Simulation summary

Crystal	Symmetry	System	Method	Remark	Result	experiment
ordered Sn0.4Ge0.3Si0.3	#160	-	GFN1-xTB (tight binding)	-	volume 26.9 Å³ per atom	-
intermetallic CoPt2	#71	-	r²SCAN	-	magnetization M 0.92 Bohr magnetons per atom	-
magnesium bismuth nitride (Mg2BiN)	#166	-	PET-OMat-S (machine-learned potential)	-	G_VRH 26.82 GPa; Hill Young's modulus E_H 71.23 GPa; c11 168.8 GPa; c12 71.75 GPa; c13 4.60 GPa; c33 140.5 GPa	-
magnesium zinc oxide (Mg2ZnO3)	#129	-	GGA-PBEsol	-	volume 9.5 Å³ per atom	-
ordered Cs0.75K0.25I	#65	-	HSE	-	effective mass of electrons 0.36 m₀	-
titanium vanadium tin oxide (TiVSn2O8)	#71	-	PBE0	-	v_t (polycrystal) 4.488 km s⁻¹; θ_D from elastic constants 670.4 K	-
RePt2	Cmcm	-	r²SCAN+SOC	-	calculated band gap 0.00 eV	-
CsPbGaCl6	P312	-	LDA (VWN)	-	calculated smallest direct gap 3.374 eV	-
PbLaO2Br	I4mm	-	HSE	-	calculated band gap 3.93 eV	-
intermetallic NbAu3	#129	-	PET-OMat-S (machine-learned potential)	-	volume 18.2 Å³ per atom	-
intermetallic WRu3	#123	-	r²SCAN	-	volume 14.2 Å³ per atom	-
LiScAuGa	F-43m	-	LDA	-	effective mass of electrons 0.97 m₀	-
magnesium mercury oxide (Mg5HgO6)	#10	-	GGA-PBEsol	-	ΔH_f -2.31 eV/atom	-
mercury thallium lead chloride (HgTl2PbCl4)	#12	(100) plane strained biaxially by -3%	r²SCAN	-	strain energy 4.439 meV/atom; average of the two in-plane principal stresses (tension taken as positive) -0.769 GPa	-
Cd5S3Se2	R-3m	-	GGA-PBEsol	-	volume 20.7 Å³ per atom	-
stishovite (silicon(IV) oxide)	#136	-2% uniaxial strain parallel to [100]	PBEsol+D3	-	calculated smallest direct gap 5.656 eV	unstrained SiO2 (P42/mnm): optical gap 8.75 eV (single crystal, 290 K, optical absorption threshold)
cubic dicalcium germanide	-	(001) plane strained biaxially by +1.5%	PET-OMat-S (machine-learned potential)	-	strain energy 3.464 meV/atom; average of the two in-plane principal stresses (tension taken as positive) 1.167 GPa	-
RhS2Te	#12	(001) biaxial strain, ε_∥ = +2.4%, ε_⊥ = 0	PET-OMat-S (machine-learned potential)	without LO-TO splitting	highest Γ-point phonon frequency 316 cm⁻¹	-
hafnium zirconium molybdenum selenide (Hf2ZrMoSe8)	#12	-	HSE	not the ground state	magnetization M 0.17 Bohr magnetons per atom	-
VCu	Cmmm	-	LDA	-	volume 11.8 Å³ per atom	-
rubidium lithium oxide (RbLiO)	#129	-	GGA-PBEsol	without LO-TO splitting	highest Γ-point phonon frequency 567 cm⁻¹	-
AlAsInSb	#25	-	M06-SX	-	calculated band gap 0.89 eV	-
PtO2 (platinic oxide)	#164	in the NiO2 lattice	DD-PBE0	-	calculated smallest direct gap 3.023 eV	-
ordered In0.5Al0.5S	#15	-	PET-OMAD-S (machine-learned potential)	-	minimum optical phonon frequency ω_min at the Γ point (imaginary modes negative) 27.50 cm⁻¹	-
Cs2PbZn2O4	C2/m	-	MACE-MPA-0+D3(BJ) (machine-learned potential)	without LO-TO splitting	highest Γ-point phonon frequency 444 cm⁻¹	-
ordered In0.2Ga0.8As	#160	-	PET-OMat-S (machine-learned potential)	-	minimum optical phonon frequency ω_min at the Γ point (imaginary modes negative) 35.35 cm⁻¹	-
sphalerite zinc telluride	-	-	r²SCAN	-	ε(0) 10.5	static permittivity 10.1 (300 K)
3R-tantalum(IV) selenide	-	-	HSE06+D3(BJ)	-	volume 20.4 Å³ per atom	TaSe2 (P63/mmc): volume 21.75 Å³/atom (diffraction)
CaClNSr	#160	-	r²SCAN+D4	doubtful	hole effective mass (harmonic mean over directions) 2.794 m₀	-
intermetallic MoRh3Al2	#123	-	PET-OMat-S (machine-learned potential)	without LO-TO splitting	highest Γ-point phonon frequency 366 cm⁻¹	-
Sc3AlN4	C2/m	-	HSE	-	calculated smallest direct gap 2.438 eV	-
intermetallic Nb2TiAu2	#139	-	r²SCAN	-	average DOS within approximately ±0.2 eV of the Fermi level 0.882 states/eV per atom; Drude plasma energy ħω_p averaged over directions 4.075 eV; in-plane Drude plasma frequency 4.546 eV; intraband plasma frequency ω_p (E ∥ c) 2.916 eV; (ρλ)_avg over directions 11.29 10⁻¹⁶ Ω m²; resistivity–mean free path product in the basal plane 9.176 10⁻¹⁶ Ω m²	-